First-principles data

compound  symmetry  theory  result  measured
Y3Pt4In4  Immm, no. 71  r2SCAN meta-GGA  zz component of the In electric-field-gradient tensor in its principal axis system -9.59 ×10²¹ V/m²; asymmetry parameter η of the In EFG tensor 0.36; absolute value of the nuclear quadrupole coupling constant of indium 179 MHz; highest ν_NQR(In) 29.5 MHz  -
antiperovskite La3InN  Pm-3m, no. 221  r2SCAN+rVV10  formation energy -1.06 eV/atom  -
NbV2C  Cmcm, no. 63  r2SCAN meta-GGA  shear modulus μ 153 GPa; Young's modulus E 383 GPa; Poisson ratio (ν) 0.25; volumetric mass density 7.25 g/cm3; B 256 GPa; universal elastic anisotropy (AU) 0.06  -
FeNb4Te4  Pbam  r2SCAN+rVV10  single-crystal elastic constant C11 35.7 GPa; single-crystal elastic constant C12 10.8 GPa; single-crystal elastic constant C13 13.4 GPa; single-crystal elastic constant C22 34.6 GPa; single-crystal elastic constant C23 6.6 GPa; single-crystal elastic constant C33 199 GPa  -
BaMn(CO3)F2  P63/m, no. 176  r2SCAN+U  average QTAIM atomic volume of Ba 23.0 Å³; average QTAIM atomic volume of Mn 10.1 Å³; average QTAIM atomic volume of C 2.8 Å³; average QTAIM atomic volume of O 12.9 Å³; average QTAIM atomic volume of F 14.2 Å³  -
SrLaAu2  P4/mmm, no. 123  r2SCAN meta-GGA  ε′(633 nm) -9.8; ε″(633 nm) 9.3  -
MnAs3O9  C2221, no. 20  r2SCAN+U shifted to the HSE06 gap  index of refraction for a-polarized light (589 nm) 2.11; RI at 589 nm (along b) 2.14; index of refraction along c at a wavelength of 589 nm 1.88  -
KCd2MoF8  P2/m, no. 10  HSE06 hybrid DFT  calculated Eg 2.86 eV  -
CsBaFe2Cl8  C2/m, no. 12  r2SCAN meta-GGA  mean Fe spin moment together with the spin it induces in its surroundings 4.49 Bohr magnetons  -
MoRuP  P-62m, no. 189  r2SCAN meta-GGA  magnetization M 0.09 μB per atom  -
Na2NiOsO6  P21/c, no. 14  r2SCAN+U  formation energy -1.44 eV/atom  -
Ca2NiWO6  C2/m  r2SCAN+U  maximum integrated spin magnetization within an atomic sphere 1.70 Bohr magnetons  Ca2NiWO6 (P21/c): ordered moment = 1.94 μB (for Ni, at 10 K, by neutron diffraction, on a powder)
Na3YIn2O6  C2/m, no. 12  r2SCAN meta-GGA  shortest In–O distance 2.21 Å; shortest Y–O distance 2.28 Å; shortest Na–O distance 2.39 Å  -
KSr2Cd2Sb3  Pnma, no. 62  r2SCAN+rVV10  shear modulus μ 24.1 GPa; Young's modulus E 59.0 GPa; Poisson ratio (ν) 0.22; volumetric mass density 5.31 g/cm3; B 35.2 GPa; universal elastic anisotropy (AU) 0.17  -
Ca2Pd  I4/mcm  r2SCAN meta-GGA  plasma energy ħω_p 3.50 eV; rms electron group velocity at EF 4.62 ×10⁵ m/s; ρ·λ 20.7 ×10⁻¹⁶ Ω m²; ωp,min 3.17 eV; plasma frequency along the direction where it is highest 4.07 eV; best-axis ρλ 16.4 ×10⁻¹⁶ Ω m²  -
RbTlAg2Cl4  I222  HSE06 hybrid DFT  calculated min. direct gap 3.62 eV; calculated E_gap with SO coupling 2.95 eV; calculated lowest direct bandgap including spin-orbit interaction 3.47 eV  -